Ba3MgFe2O9 (space group P-3m1) | r²SCAN+rVV10 | highest spin moment of any atom: 2.355 μB
CsK2CdF5 (100) (space group Immm), 8.7 Å thick | HSE06 | surface energy σ: 0.3 J m⁻²
TiTe2 (space group R-3m), neutral Te vacancy, 36-atom cell | LDA | DOS near EF (about ±0.4 eV): 0.557 states/eV per atom
RhAlCl6, substitutional Pt on the Rh site (Pt_Rh) in a sheet, 1 of 4 replaced | GAM | electron affinity: 5.4 eV
LaScPd2Ga2, thin film exposing the (10-10) face, approx. thickness 12 Å, Zn instead of the outermost Ga | optPBE-vdW | DOS near EF (about ±0.2 eV): 0.684 states/eV per atom
chalcopyrite ZnSiP2 (space group I-42d), Mo substituting for Zn, 1 in 8 | r2SCAN | calculated largest Eg near the Fermi energy: 0.533 eV | calculated electronic gap between occupied and empty levels: 0.533 eV [expt.: undoped ZnSiP2 (I-42d): band gap = 2.13 eV (77 K, pseudodirect or indirect, weak, E perpendicular to c, possibly defect-related, absorption)]
WMoSSe3, sheet | r²SCAN-L (remark: doubtful) | electron affinity: 3.9 eV
ZrMoTe4 (space group Cm), two-dimensional (2D) nanosheet, thickness of 2 layers | HSE06 | calculated bandgap: 0.0 eV
B4PAs2Sb (space group Cm), substitutional Te on the As site (Te_As) (site 1 of 2), 1 of 12 replaced | vdW-DF3-opt2 | substitutional energy: 2.3 eV
CoCrAs2 (space group Pmn21), (100) surface, 6.9 Å film | LDA | magnetization M: 0.6 μB per atom
TiNb2Si6 (space group C222) | SG4 | formation energy per atom: -0.8 eV atom⁻¹
ZnPS3 (space group P-1), two-dimensional (2D) nanosheet, thickness of 2 layers | HSE06+D3 | VBM depth below vacuum: 7.0 eV
Te3SeO8 (space group C2) | MACE-MPA-0 (machine-learned potential) | volume per atom: 16 Å³ per atom [expt.: Te3SeO8 (P-1): volume = 14.64 Å³/atom (diffraction)]
Ti2C (space group P-3m1) | PBEsol | volume per atom: 13 Å³ per atom
Ru8PtRh3 (space group P1), close pair | PBEsol | DOS near EF (about ±0.4 eV): 0.981 states/eV per atom | energy of the pair relative to the two isolated defects: -0.021 eV
Y5SiSe4 (space group I4/m), (100) surface, 9.0 Å film | PBEsol | electron work function: 2.8 eV
SnPt2S4Se2 (space group P3m1) | r²SCANh | calculated largest Eg near the Fermi energy: 1.358 eV | calculated electronic gap between occupied and empty levels: 1.358 eV
Hf2GeSiO8 (space group Cmmm), neutral O self-interstitial (O_i), cell size N_atoms = 24 | LC-ωPBE | calculated largest Eg near the Fermi energy: 9.656 eV | calculated electronic gap between occupied and empty levels: 9.656 eV
Y2NiCuC (space group P4/mmm), neutral Cu vacancy (V_Cu), 30-atom supercell, referenced to the pure elements | PBEsol | E_form: 0.5 eV
Hf6PtBi (space group Pm-3), neutral Bi antisite on the Hf site (Bi_Hf), 32-atom supercell, referenced to the pure elements | PBEsol | E_form: 0.9 eV
monoclinic HfO2 | HSE12 | calculated bandgap: 6.1 eV [expt.: band gap = 5.7 eV (monoclinic)]
Au2Ga5 (001) (space group C2/c), 9.8 Å thick | r2SCAN | surface energy σ: 0.5 J m⁻²
HfZrGa2 (space group I-4m2), (001) surface, 10.1 Å film | PBEsol | electron work function: 3.2 eV
wolframite-type FeVO4 (space group P2/c) | LDA (remark: not the ground state) | highest spin moment of any atom: 3.482 μB [expt.: FeVO4 (P-1): ordered moment = 4.51 μB (for Fe, the largest of three sites, along the ellipse's major axis, at 2 K, by neutron diffraction)]
Hf5Pt3 (space group P6_3/mcm), neutral Hf self-interstitial (Hf_i), cell size N_atoms = 32 | HSE06 | DOS near EF (about ±0.4 eV): 0.623 states/eV per atom
Ti2PtPdGa2 (space group P-6m2), Hg substituting for Ga (next to 3 Pd, 2 Pt and 6 Ti), 12.5% Hg | PBEsol | DOS near EF (about ±0.4 eV): 0.645 states/eV per atom
MgAgCl3 (space group R-3) | r2SCAN | calculated Eg (direct): 3.720 eV
Ca2TiRh4As3 (space group P-4m2), Pb substituting for As (4-fold site), 1 in 9 | OFR2 (remark: doubtful: it includes the strain energy of another functional's geometry) | substitutional energy: 1.7 eV
KNaZnO2 (001) (space group C2/c), 8.9 Å thick | PBEsol | VBM depth below vacuum: 3.7 eV
In2Ga2Al3N7 (space group Cm) | HSE06 (remark: doubtful: it includes the strain energy of another functional's geometry) | mixing enthalpy with respect to Imm2 In4Al3N7 and Imm2 Ga4Al3N7: 11.53 meV/atom
La8Ge5Sb (space group I-4), neutral La self-interstitial (La_i), cell size N_atoms = 28 | r2SCAN | maximum displacement of a host atom from its unrelaxed position: 0.379 Å
YScSn (space group P4/nmm), neutral Sc vacancy (V_Sc), 24-atom supercell, referenced to the pure elements | r2SCAN | E_form: 2.0 eV